| Compound | Space group | System | Method | Result | experimental value |
|---|---|---|---|---|---|
| HfCs2F6 | P-3m1, trigonal | - | r2SCAN0 | atomic volume 19.4 Å³/atom | volume 19.65 Å³/atom (diffraction) |
| GaPt4Y | P6/mmm, hexagonal | - | r2SCAN meta-GGA | formation energy per atom -0.85 eV per atom | - |
| CdLuSbTe | P3m1, trigonal | - | HSE06 hybrid DFT | formation energy per atom -0.85 eV per atom | - |
| La2SbO2 | Cmce | - | DFT (PBE) | formation energy per atom -2.71 eV per atom | - |
| GaPd2Ba | Pmmn, orthorhombic | - | r2SCAN+rVV10 | formation energy per atom -0.72 eV per atom | - |
| Tl3Hg2F7 | I4/mmm | - | HSE06 hybrid DFT | theoretical E_g (direct) 4.13 eV | - |
| Cr2RbH5S | Amm2, orthorhombic | - | r2SCAN meta-GGA | formation energy per atom -0.26 eV per atom | - |
| GaCr4VGe2 | I4/mcm, tetragonal | - | r2SCAN meta-GGA | atomic volume 14.4 Å³/atom | - |
| LaI2Br | P-1, triclinic | spin polarisation off | r2SCAN+rVV10 | atomic volume 36.8 Å³/atom | - |
| Zr6ZnGa3 | Amm2 | - | r2SCAN meta-GGA | magnetization M 0.00 Bohr magnetons per atom | - |
| CrAlLi2S4 | R-3m, rhombohedral | - | DFT (PBE) | theoretical VBM–CBM gap 1.34 eV | - |
| 2H-NiAgO2 | P63/mmc, hexagonal | - | r2SCAN meta-GGA | largest local moment 0.98 Bohr magnetons; magnetization 0.26 T; magnitude of the spin polarization at the Fermi level 100 %; energy gain of the FM state over the most stable alternative spin configuration 14 meV per magnetic atom | NiAgO2 (2H delafossite, charge-ordered tripled cell, P6322): ordered moment 1.552 μB (for Ni, 4 K, neutron powder diffraction) |